Q: What does r2SCAN give for the neutral nickel vacancy in AlNiSc$_2$ [Pmm2] (32-site supercell)?
A: The density of states within about 0.4 eV of the Fermi level is 0.596 states/eV per atom.

Task: estimate the PBEsol result for an aluminum dopant on a magnesium site in CuMgCa [Pbcm] (substituted fraction x = 1/8).
Answer: density of states within about 0.4 eV of the Fermi level 0.515 states/eV per atom

Q: What does HSEsol give for the (11$\bar{2}$0) facet of Ga$_3$In$_2$AsSb$_4$ [R3m] (d$_{slab}$ = 6.6 Å)?
A: The calculated band gap is 0.65 eV.

Q: What does LDA give for an ultrathin sheet of PtMn$_3$S$_8$ [R$\bar{3}$m] (1 monolayer)?
A: The largest spin moment on one atom is 2.962 μB.

Task: estimate the rev-vdW-DF2 result for Zn$_2$Pt$_9$Hf [P4/mmm].
Answer: density of states within about 0.4 eV of the Fermi level 0.690 states/eV per atom

Task: estimate the PBEsol result for SnZr$_6$Mg [P$\bar{6}$m2].
Answer: calculated band gap 0.00 eV

Task: estimate the PBEsol result for the neutral magnesium vacancy in VMgSiO$_5$ [Cc] (32-atom cell, chemical potentials of the pure elements).
Answer: formation energy 3.86 eV

Q: What does PBEsol give for TiW$_2$SiC$_4$ [P3m1]?
A: The volume is 12.1 Å³ per atom.

Q: What does PET-OMat-S (machine-learned potential) give for the neutral gallium vacancy (8-fold site) in Ga$_3$Co$_4$Mn [Pmmm] (32-atom cell, chemical potentials of the pure elements)?
A: The formation energy is 2.20 eV.

Task: estimate the r2SCAN+rVV10 result for an ultrathin sheet of WFeO$_4$Cl [P4/nmm] (1 monolayer) (remark: not the ground state).
Answer: electron effective mass 1.34 electron masses

Q: What does r2SCAN give for MnPdTe2 [R3m]?
A: The density of states within about 0.2 eV of the Fermi level is 0.441 states/eV per atom, the mean Fermi velocity is 4.913 10⁵ m/s, the spin polarisation near the Fermi level is 24.44 % and the largest spin moment on one atom is 4.104 μB.

Q: What does r2SCAN give for an arsenic dopant on a magnesium site in post-perovskite MgSiO$_3$ (substituted fraction x = 1/6)?
A: The substitution energy is 8.19 eV.

Task: estimate the HISS result for the (11$\bar{2}$0) facet of HNiOCl [P6$_3$mc] (d$_{slab}$ = 6.6 Å).
Answer: calculated band gap 5.28 eV

Q: What does r2SCAN+rVV10 give for the (100) surface of La2GeS5 [Pbam] (11.6 Å film)?
A: The surface energy is 0.70 J/m².

Q: What does r2SCAN+rVV10 give for the (010) facet of Ni$_4$PtFe$_2$ [Cm] (d$_{slab}$ = 5.1 Å)?
A: The density of states within about 0.2 eV of the Fermi level is 0.814 states/eV per atom, the spin polarisation near the Fermi level is -60.26 % and the largest spin moment on one atom is 3.396 μB.

Task: estimate the r2SCAN result for the (001) facet of CrW [Imma] (d$_{slab}$ = 12.8 Å).
Answer: surface energy 3.39 J/m²

Q: What does LDA give for the (11$\bar{2}$0) facet of ordered AlP$_{0.5}$As$_{0.5}$ [P$\bar{6}$m2] (d$_{slab}$ = 9.1 Å)?
A: The ionization energy is 5.27 eV.

Q: What does HSE06 give for ordered Ta$_{0.5}$Nb$_{0.5}$Ge$_2$ [C2/m]?
A: The density of states within about 0.4 eV of the Fermi level is 0.238 states/eV per atom.

Q: What does TM give for the (001) surface of CrPd2Au6 [C2/m] (12.1 Å film) (remark: not the ground state)?
A: The magnetic moment is 0.43 μB per atom.

Task: estimate the PBEsol result for a manganese dopant on a rhenium site (6-fold site) in MgZn2-type Re$_2$Tm (substituted fraction x = 1/24).
Answer: substitution energy 0.47 eV

Q: What does optB88-vdW give for W substituting for Sn in SnPtSe4 [P-3m1] (1 in 4)?
A: The substitution energy is 0.06 eV.

Q: What does r2SCAN give for the (11$\bar{2}$0) facet of Ni$_2$Co$_3$Fe$_2$ [R3m] (d$_{slab}$ = 6.2 Å)?
A: The mean distance to the nearest neighbour is 2.364 Å, the distance between the film's outermost nuclei is 5.257 Å and the shortest distance between two atoms is 2.288 Å.

Q: What does HSE03 give for Mg2TiRh4In [P4/mmm]?
A: The density of states within about 0.4 eV of the Fermi level is 0.223 states/eV per atom.

Q: What does r2SCAN+D3(BJ)-ATM give for a neutral Se-on-Ag antisite in CaLaAgSe3 [Cmcm] (36-atom cell, from the pure elements) (remark: doubtful: it includes the strain energy of another functional's geometry)?
A: The formation energy is 1.62 eV.

Q: What does r2SCAN+D3(BJ)-ATM give for the (100) surface of ZrSnO4 [I-4m2] (5.9 Å film)?
A: The surface energy is 1.17 J/m².

Task: estimate the SCAN+rVV10 result for the (100) facet of Na$_2$FrAsS$_4$ [I$\bar{4}$2m] (d$_{slab}$ = 14.4 Å).
Answer: electron affinity 3.48 eV

Task: estimate the PBEsol result for the (0001) facet of InPd$_3$ [P6$_3$/mmc] (d$_{slab}$ = 15.9 Å).
Answer: surface energy 1.43 J/m²

Q: What does HSE06 give for NaCNS [Pnma]?
A: The lattice constant a is 13.48 Å, the lattice constant b is 4.101 Å, the lattice constant c is 5.668 Å, the density is 1.718 g/cm³, the mean distance to the nearest neighbour is 1.603 Å and the shortest distance between two atoms is 1.171 Å.
In experiments on it, a = 13.38, b = 4.09, c = 5.66 Å (diffraction, on the paper's own axes) and the density is 1.73 g/cm³ (rhombic, 293 K).

Q: What does PBEsol give for a calcium dopant on a lanthanum site (next to 6 La, 2 Mg and 6 Zn) in ordered Mg$_{0.25}$Zn$_{0.75}$La [Pmmm] (substituted fraction x = 1/16)?
A: The density of states within about 0.4 eV of the Fermi level is 0.943 states/eV per atom.

Q: What does PBEsol give for the (110) facet of thortveitite-type Sc$_2$Ge$_2$O$_7$ (d$_{slab}$ = 10.3 Å)?
A: The ionization energy is 7.37 eV.

Q: What does rVV10 give for a sheet of TiGeTe6 [C2/m] (1 layer)?
A: The formation energy is -0.14 eV per atom.

Task: estimate the PBEsol result for the neutral sodium vacancy in NaRb$_2$P [P6$_3$/mmc] (32-site supercell).
Answer: calculated widest gap near the Fermi level 0.253 eV and calculated gap between filled and empty levels 0.000 eV